Simulation summary

When W3MoS6Se2 (space group Imm2) is calculated with B3LYP, the calculated min. direct gap is 2.114 eV.
When PbSi5 (space group P3m1) (-1.2% [0001] uniaxial strain) is calculated with PBEsol, the cell volume per atom is 23 Å^3/atom.
When BaSrHfTiO6 (space group Pmmm) is calculated with r2SCAN, the calculated band gap is 2.8 eV.
When anatase titania ((001) in-plane biaxial strain of -1.5%) is calculated with PBEsol, the cell volume per atom is 11 Å^3/atom. Measurements on unstrained TiO2 (I41/amd) find a volume of 11.17 Å³/atom (diffraction).
When Co5RuTaCu (space group Pmm2) is calculated with MACE-MPA-0 (machine-learned potential), the minimum optical phonon frequency ω_min at the Γ point (imaginary modes negative) is 93.61 1/cm.
We ran PBE on SnTi2Ba3O9 (space group Cmmm) (external pressure of 10 GPa) (remark: doubtful) and found that its harmonic mean of the directional hole effective masses is 1.192 m₀.
When PtNiSe2 (space group P-3m1) is calculated with PBEsol, the average DOS within approximately ±0.2 eV of the Fermi level is 0.671 states/eV per atom and the mean carrier speed at the Fermi energy is 4.116 10⁵ m/s.
We ran GFN1-xTB (tight binding) on w-BN (space group P63mc) (+2% biaxial strain in the (10-10) plane) and found that its calculated band gap is 8.8 eV. When unstrained BN (hexagonal, P63/mmc) is measured, the band gap is 6.4 eV (approximate).